DFT results

- chalcopyrite zinc tin diarsenide in I$\bar{4}$2d, No. 122, under biaxial strain of -0.5% in the (001) plane: DFT (LDA) mean atomic volume 24.2 Å^3/atom; vs observed: unstrained ZnSnAs2 (I-42d): volume 25.04 Å³/atom (diffraction)
- monoclinic InAl$_{2}$GaBAs$_{5}$ in Cm, No. 8: DFT-r2SCAN mean atomic volume 21.8 Å^3/atom
- orthorhombic MgPtPdSn in Pmmm, No. 47: DFT-r2SCAN mean atomic volume 16.8 Å^3/atom
- orthorhombic AgZn$_{2}$AlS$_{2}$O$_{2}$ in Fmm2, No. 42: DFT-PBEsol mean atomic volume 15.6 Å^3/atom
- beta-cristobalite silicon(IV) oxide in I$\bar{4}$2d, No. 122, +2% uniaxial strain parallel to [110]: BKS (force field) (remark: doubtful) mean atomic volume 17.0 Å^3/atom; vs observed: unstrained SiO2 (P3121): volume 12.56 Å³/atom (diffraction)
- monoclinic ZnHg$_{3}$Se$_{2}$STe in Pm, No. 6: Stillinger-Weber (force field) mean atomic volume 27.2 Å^3/atom
- monoclinic In$_{2}$BNP$_{2}$ in Cm, No. 8, -1.5% uniaxial strain parallel to [001]: DFT-HSE06 mean atomic volume 16.9 Å^3/atom
- rhombohedral CdSnTe$_{2}$ in R$\bar{3}$m, No. 166: rSCAN mean atomic volume 30.1 Å^3/atom
- 4H-carborundum: DFT-PBEsol mean atomic volume 10.3 Å^3/atom; vs observed: SiC (R3m): volume 10.35 Å³/atom (diffraction)
- Pb3Zn2S4Te in R3m: DFT-PBEsol mean atomic volume 28.9 Å^3/atom
- orthorhombic TaNb$_{2}$MoCo$_{2}$ in Fmm2, No. 42: rVV10 mean atomic volume 15.6 Å^3/atom
- tetragonal Hf$_{2}$N$_{2}$O in I4/mmm, No. 139: DFT-PBEsol mean atomic volume 17.0 Å^3/atom
- tetragonal NaLiAg$_{2}$HfS$_{4}$ in P$\bar{4}$2m, No. 111: MACE-MPA-0 (machine-learned potential) mean atomic volume 25.6 Å^3/atom
- rhombohedral aluminium nitride in R3m, No. 160, 5 GPa: GAM mean atomic volume 10.3 Å^3/atom; vs observed: AlN (P63mc) at ambient pressure: volume 10.43 Å³/atom (diffraction)
- A15 V$_{3}$Au, under biaxial strain of -2.4% in the (001) plane: DFT-PBEsol mean atomic volume 13.5 Å^3/atom; vs observed: unstrained V3Au (Pm-3m): volume 15.57 Å³/atom (diffraction)
- tetragonal sodium metaborate in I$\bar{4}$2d, No. 122: DFT-PBEsol mean atomic volume 8.5 Å^3/atom; vs observed: NaBO2 (R-3c): volume 11.08 Å³/atom (diffraction)